First-principles data

crystal  symmetry  case  theory  remark  result  measured
EuTiO3  Pm-3m  at 12 GPa  PBEsol  -  magnetic moment 1.36 μB/atom  EuTiO3 (I4/mcm) at ambient pressure: saturation moment per atom 1.386 μB (powder, in a saturating field, 1.3 K, saturation magnetisation above 1.4 T)
ordered EuGa0.5Al1.5  R-3m, no. 166  -  LDA  -  magnetic moment 2.30 μB/atom  -
In5GaP2Sb4  Cm  -1% biaxial strain in the (001) plane  PET-MAD-S 1.6+D3(BJ) (machine-learned potential)  -  volume 29.8 Å³/atom  -
titanium(IV) selenide  -  isolated sheet, +1.5% biaxial strain in its plane  GFN1-xTB (tight binding)  doubtful: so small a gap may close between the k-points  calculated band gap 0.04 eV  -
ordered Si0.5Ge0.5  P63/mmc, no. 194  -  LDA  -  density of states within about 0.2 eV of the Fermi level 0.342 states/eV per atom; mean Fermi velocity 11.93 10⁵ m/s  -
Al2Cu  P4/mmm, no. 123  -  PBE  -  volume 16.3 Å³/atom  Al2Cu (I4/mcm): volume 14.96 Å³/atom (diffraction)
C15 RbBi2  -  -1% biaxial strain in the (001) plane  PET-OMat-S (machine-learned potential)  -  energy relative to the unstrained cell 1.176 meV/atom; mean in-plane stress, positive in tension -0.495 GPa  -
PbSiGe2  Pmm2, no. 25  -  AM05  -  volume 26.8 Å³/atom  -